Simulation summary

orthorhombic FeLaO$_3$ (space group Pnma, No. 62), structure optimized with r2SCAN+U / LC-ωPBE / calculated band gap: 8.89 eV
cubic Zr$_3$N$_4$, single point on the r2SCAN geometry / HISS / calculated band gap: 2.06 eV [experiment: band gap = 1.6 eV (cubic (c-Zr3N4))]
rock-salt YbS / r2SCAN0 / calculated band gap: 1.80 eV [experiment: band gap = 1.0 eV (approximate)]
AgCs$_2$F$_4$ (space group Cmce, No. 64), single point on the r2SCAN geometry / HISS / calculated band gap: 3.61 eV [experiment: AgCs2F4 (phase not stated): optical gap = 2.2 eV (optical absorption)]
AsI$_3$ (space group R$\bar{3}$, No. 148), lattice parameters and atomic positions from r2SCAN+rVV10 / LC-ωPBE / calculated band gap: 7.14 eV [experiment: band gap = 2.54 eV (single crystal, linear extrapolation to 0 K)]
rock-salt NaF (space group Fm$\bar{3}$m, No. 225), single point on the r2SCAN geometry / DD-RSH-CAM / calculated band gap: 13.71 eV [experiment: band gap = 11.0 eV]
alpha-BiB$_3$O$_6$ / B3LYP (remark: it relaxed far from the starting structure) / calculated band gap: 5.70 eV [experiment: band gap = 4.55 eV (single crystal)]
orthorhombic SiSe2 (space group Ibam), on the r2SCAN+rVV10 structure / DD-r2SCANH with spin-orbit coupling / calculated band gap: 3.29 eV [experiment: SiSe2 (phase not stated): band gap = 2.4 eV]
Bi$_3$O$_4$Cl (space group C2/c, No. 15), single point on the r2SCAN geometry / G₀W₀@r2SCAN / calculated band gap: 4.01 eV [experiment: optical gap = 2.79 eV (at an unstated temperature, on a powder)]
Ti$_6$Na$_2$O$_{13}$ (space group C2/m, No. 12) / LAK / calculated band gap: 3.51 eV [experiment: band gap = 3.5 eV (powder)]
Ce3Ga3Ge2O10S3 (space group P-62c), on the r2SCAN structure / HSE06 / calculated band gap: 3.17 eV
chiolite (Al$_3$Na$_5$F$_{14}$) / HSE06+D3 / calculated band gap: 9.25 eV